Computed values

Task: estimate the AFQMC on the volume (with the RPA's size correction and r²SCAN's curve) result for cubic perovskite CsGeI3.
Answer: V_0 (AFQMC) 40.96 Å3/atom and B_AFQMC 21 GPa
As measured, CsGeI3 (R3m) has a volume of 42.79 Å³/atom (293 K, diffraction).

Q: What does r²SCAN+rVV10 give for distorted-rutile NbO2 (space group I41/a) (spin-unpolarized)?
A: The theoretical density is 5.92 g/cm3 and the cohesive energy is 6.99 eV per atom.
In the lab, NbO2 (tetragonal, I41/a) shows a density of 5.9 g/cm³ (theoretical density) and a cohesive energy of 6.9272 eV per atom (0 K).

Task: estimate the DFT-r2SCAN result for Be2InSi2N5 (space group P63mc).
Answer: magnetization M 0.0 μ_B/atom

Q: What does DFT-r2SCAN give for Mg3TiO5 (space group R-3m)?
A: The mean atomic volume is 10 Å3/atom.

Task: estimate the DFT-r2SCAN result for Sc2NiCu (210) (space group P21/m) (spin-unpolarized).
Answer: work function 3.6 eV

Task: estimate the r²SCAN+U result for Ba4Mo2ReO12 (space group R-3m).
Answer: mean atomic volume 14 Å3/atom

Q: What does DFT-r2SCAN give for Ni2In-type Co2Ge?
A: The formation energy from the elements is 0.1 eV per atom.

Q: What does r²SCAN+rVV10 give for Zn4PF5 (space group P-4m2)?
A: The theoretical density is 4.62 g/cm3, the energy relative to the most stable decomposition products is 48 meV/atom and the cohesive energy is 3.45 eV per atom.